Calculated properties

GAM gives Zn substituting for Cr in Cr2Si2O7 in C2/m (1 in 6) (remark: not the ground state) a calculated widest gap near the Fermi level of 0.826 eV and a calculated gap between filled and empty levels of 0.000 eV. RS-DDH gives H2InO5P in P-1, #2 a calculated widest gap near the Fermi level of 7.284 eV and a calculated gap between filled and empty levels of 7.284 eV. DD-RSH-CAM predicts that delafossite LaCuO2 in R-3m has a calculated widest gap near the Fermi level of 4.780 eV and a calculated gap between filled and empty levels of 4.780 eV. mTASK predicts that PRuS in P21/c, #14 has a calculated widest gap near the Fermi level of 0.851 eV and a calculated gap between filled and empty levels of 0.851 eV. r2SCAN predicts that a neutral v(Cl) center in ordered CuI0.75Cl0.25 in P-43m, #215 (32-atom host supercell) has a calculated widest gap near the Fermi level of 1.973 eV and a calculated gap between filled and empty levels of 0.000 eV. DD-PBE0 predicts that a neutral v(O) center (next to 1 Cd, 1 Mg and 2 Zn) in CdMgO6Zn4 in P3, #143 (36-atom host supercell) has a calculated widest gap near the Fermi level of 3.121 eV and a calculated gap between filled and empty levels of 3.121 eV. HSE06 gives S substituting for O in SrZnC2O6 in R-3 (1 in 24) a calculated widest gap near the Fermi level of 5.054 eV and a calculated gap between filled and empty levels of 5.054 eV. B3PW91 gives ilmenite-type CuO3V in R-3, #148 a calculated widest gap near the Fermi level of 1.827 eV and a calculated gap between filled and empty levels of 1.827 eV. HSE06 gives a neutral v(Mn) center in Cl4Fr2Mn in I4/mmm, #139 (28-atom host supercell) a calculated widest gap near the Fermi level of 2.082 eV, a calculated gap between filled and empty levels of 1.565 eV, a net spin moment of the cell of 3 μB and a largest spin moment on one atom of 4.598 μB. mBJ predicts that Cu substituting for Ga in wurtzite GaP in P63mc (1 in 18) has a calculated widest gap near the Fermi level of 2.008 eV and a calculated gap between filled and empty levels of 0.000 eV. In the lab, GaP (P63mc) shows a band gap of 2.19 eV (nanostructure, film, 10 K, photoluminescence excitation). HSE06 gives a Si(Mg) center in MgO2 in Pa-3, #205 (1-in-8 replacement) a calculated widest gap near the Fermi level of 4.562 eV and a calculated gap between filled and empty levels of 4.562 eV. In the lab, MgO2 (Pa-3) shows an optical gap of 4.41 eV (nanostructure, UV-Vis absorption). rVV10 predicts that a Sc(Bi) center in tellurobismuthite (Bi2Te3) (1-in-14 replacement) has a calculated widest gap near the Fermi level of 0.533 eV and a calculated gap between filled and empty levels of 0.533 eV. When undoped Bi2Te3 (tetradymite-type, R-3m) is measured, the band gap is 0.13 eV (300 K). PBEsol gives ordered Cd0.625Zn0.375S in P3m1, #156 a calculated widest gap near the Fermi level of 1.149 eV and a calculated gap between filled and empty levels of 1.149 eV. vdW-DF-cx gives Br substituting for S (site 9 of 9) in Sn4PtS9Se in Cm (11.1% Br) a calculated widest gap near the Fermi level of 1.045 eV and a calculated gap between filled and empty levels of 0.000 eV. vdW-DF3-opt2 predicts that a sheet of LiCN4H2O has a calculated widest gap near the Fermi level of 4.458 eV and a calculated gap between filled and empty levels of 4.458 eV. HSE06 gives a P(O) center (site 2 of 3) in O8Sn3Sr2 in C2/m, #12 (1-in-16 replacement) a calculated widest gap near the Fermi level of 1.625 eV, a calculated gap between filled and empty levels of 1.625 eV, a net spin moment of the cell of 1 μB and a largest spin moment on one atom of 0.369 μB. r2SCAN gives O8PbSiSn5 in P1, #1 (dopants on nearby sites) a calculated widest gap near the Fermi level of 1.982 eV and a calculated gap between filled and empty levels of 1.982 eV. DD-r²SCANH gives a neutral v(Rb) center (12-fold site) in Br7Mn2Rb3 in I4/mmm, #139 (24-atom host supercell) (remark: not the ground state) a calculated widest gap near the Fermi level of 3.501 eV, a calculated gap between filled and empty levels of 0.000 eV, a net spin moment of the cell of 19 μB and a largest spin moment on one atom of 4.556 μB. optB88-vdW predicts that chalcopyrite AgGaSe2 has a calculated widest gap near the Fermi level of 0.325 eV and a calculated gap between filled and empty levels of 0.325 eV. Experimentally, AgGaSe2 (I-42d) has a band gap of 1.8 eV (chalcopyrite, 298 K, direct). PBEsol predicts that a neutral v(S) center (site 2 of 4) in Ag2AlAsS4 in P1, #1 (32-atom host supercell) has a calculated widest gap near the Fermi level of 1.028 eV and a calculated gap between filled and empty levels of 1.028 eV. TASK predicts that a neutral O(i) center in LaN2OTa in Pbcm, #57 (40-atom host supercell) has a calculated widest gap near the Fermi level of 2.130 eV and a calculated gap between filled and empty levels of 2.130 eV. Experimentally, undoped LaN2OTa (perovskite) has an optical gap of 2.0 eV (powder, 298 K, diffuse reflectance onset). HSE06 predicts that Cd2CuGaTe4 in I-42m, #121 has a calculated widest gap near the Fermi level of 1.297 eV and a calculated gap between filled and empty levels of 1.297 eV. HSE06 predicts that GeSi2 in P-3m1 has a calculated widest gap near the Fermi level of 0.767 eV and a calculated gap between filled and empty levels of 0.767 eV. HLE16 gives a neutral Te vacancy (site 3 of 3) in Zn8S3Se2Te3 in Pm (32-atom cell) a calculated widest gap near the Fermi level of 1.922 eV and a calculated gap between filled and empty levels of 1.922 eV.